Computed values

formula & symmetry & case & theory & calculated min. direct gap [eV] & experiment \\
\hline
MoSe2 & - & sheet, +2% biaxial strain in its plane & DFT (PBEsol) & 1.371 & - \\
rock-salt rubidium bromide & - & 2 GPa & GW (G₀W₀@PBE) & 6.906 & RbBr (Fm-3m) at ambient pressure: optical gap 6.6 eV (lowest absorption peak) \\
anatase-type SnO2 & I41/amd & +1.2% biaxial strain in the (001) plane & GW (G₀W₀@PBE) & 3.448 & unstrained SnO2 (rutile, P42/mnm): band gap 3.7 eV (0 K) \\
ZrPCl & P3m1, #156 & (0001) biaxial strain, ε$_{∥}$ = +2.4%, ε$_{⊥}$ = 0 & DFT (LDA) & 1.846 & - \\